r2SCAN meta-GGA run on Hf5Al3N in P63/mcm finished: crystallographic density D_x = 10.33 g/cc, decomposition energy (negative if stable) = 47 meV/atom, cohesive energy (E_coh) = 6.01 eV atom⁻¹, density of states at the Fermi level = 0.56 per eV per atom
r2SCAN meta-GGA run on Li2ReO4 in Cmce finished: maximum altermagnetic spin splitting = 0.02 eV, mean altermagnetic spin-splitting energy ⟨ΔE⟩ = 0.006 eV, stabilization energy of the best altermagnetic state over the best non-altermagnetic state = 0.0 meV per magnetic atom
r2SCAN meta-GGA run on RbAsS2 in R-3m finished: formation energy per atom = -0.57 eV atom⁻¹
r2SCAN with spin-orbit coupling run on LiAcTeF2 in R-3m finished: VBM spin splitting (r2SCAN) = 0.000 meV, r2SCAN Rashba coefficient α_R at the valence band maximum = 0.00 eV Å, conduction-band-edge spin splitting calculated with r²SCAN = 0.000 meV, r²SCAN conduction-band-edge Rashba constant = 0.00 eV Å, valley splitting at the valence band maximum (r2SCAN) = 0.000 meV
GGA-PBE run on VBeAl2 in P4/nmm finished: formation energy per atom = -0.13 eV atom⁻¹
r2SCAN meta-GGA run on CuScMo2O8 in C2/m finished: total magnetic moment per atom = 0.00 μB/atom
r2SCAN meta-GGA run on Li2CuAs in F-43m finished: total magnetic moment per atom = 0.00 μB/atom
r2SCAN meta-GGA run on ZnW3N6 in P63/mmc finished: crystallographic density D_x = 12.08 g/cc, decomposition energy (negative if stable) = 103 meV/atom, cohesive energy (E_coh) = 5.80 eV atom⁻¹
r2SCAN+D4 run on GeTe in P63/mmc finished: formation energy per atom = 0.02 eV atom⁻¹ [expt.: GeTe (R3m): formation enthalpy = -33.5 kJ/mol]
r2SCAN meta-GGA run on Au2InAl2 in P63/mmc finished: total magnetic moment per atom = 0.00 μB/atom
an optimally tuned hybrid (PBE-based) run on KCu3S2 in C2/m finished: SR exact-exchange weight from optimal tuning = 24.8 %, spread of the Wannier function used for tuning = 0.57 Å²
r2SCAN meta-GGA run on LuFe2SiC in Cmcm finished: computed energy gap = 0.00 eV
HSE06 hybrid DFT run on scheelite-type NaReO4 finished: computed energy gap = 5.14 eV
r2SCAN+rVV10 run on Rb3CrI5F in Pm finished: formation energy per atom = -1.53 eV atom⁻¹
HSE06 hybrid DFT run on NaPt in P63/mmc finished: computed energy gap = 0.00 eV
r2SCAN meta-GGA run on KMo2As2 in I4/mmm finished: volume = 22.2 Å³/atom
GGA-PBE run on Ga2Te3 in Cc finished: crystallographic density D_x = 5.26 g/cc, decomposition energy (negative if stable) = -1 meV/atom, cohesive energy (E_coh) = 2.82 eV atom⁻¹ [expt.: Ga2Te3 (F-43m): cohesive energy = 3.04 eV per atom (heats of formation); Ga2Te3 (sphalerite, F-43m): density = 5.75 g/cm³]
DD-r2SCANH with spin-orbit coupling run on RbKO in P4/nmm finished: DD-r2SCANH minimum direct gap minus fundamental gap = 0.00 eV
r2SCAN meta-GGA run on B1 LuTe, no spin finished: crystallographic density D_x = 9.21 g/cc, cohesive energy (E_coh) = 4.53 eV atom⁻¹, density of states at the Fermi level = 0.54 per eV per atom
r2SCAN+D4 run on wolframite-type ZnMoO4 finished: formation energy per atom = -2.02 eV atom⁻¹ [expt.: ZnMoO4 (P-1): formation enthalpy = -1139.7 kJ/mol, or -1.9687 eV/atom]
r2SCAN+rVV10 run on NaOH·4H2O in Pm finished: formation energy per atom = -1.14 eV atom⁻¹
r2SCAN meta-GGA run on Rb3Pt4Tl3 in Cmmm finished: volume = 29.7 Å³/atom
HSE06 hybrid DFT run on CsLuO2 in P-3m1 finished: computed energy gap = 3.97 eV
r2SCAN+rVV10 run on Na2Pb2S3 in I213 finished: crystallographic density D_x = 5.48 g/cc, decomposition energy (negative if stable) = 18 meV/atom, cohesive energy (E_coh) = 3.44 eV atom⁻¹
HSE06 hybrid DFT run on MgBe2N2 in P-3m1 finished: computed energy gap = 5.41 eV
r2SCAN+rVV10 run on Rb3TiS3Br in P21, no spin finished: crystallographic density D_x = 3.20 g/cc, cohesive energy (E_coh) = 3.89 eV atom⁻¹
HSE06 hybrid DFT run on LiScS2 in Cm finished: computed minimum direct band gap = 1.94 eV
r2SCAN meta-GGA run on AgAuF5 in C2/c finished: formation energy per atom = -1.25 eV atom⁻¹
r2SCAN+rVV10 run on Ag2SnTe2 in P63/mmc finished: decomposition energy (negative if stable) = 39 meV/atom
r2SCAN meta-GGA run on Ba2CaPuO6 in P21/c finished: formation energy per atom = -3.12 eV atom⁻¹ [expt.: Ba2CaPuO6 (phase not stated): formation enthalpy = -3067.5 kJ/mol, or -3.1793 eV/atom (single crystal, 298.15 K)]
r2SCAN meta-GGA run on CaHfO3 in Imma finished: volume = 12.9 Å³/atom
HSE06 hybrid DFT run on chalcopyrite AgAlTe2 finished: computed energy gap = 2.12 eV [expt.: band gap = 2.3 eV]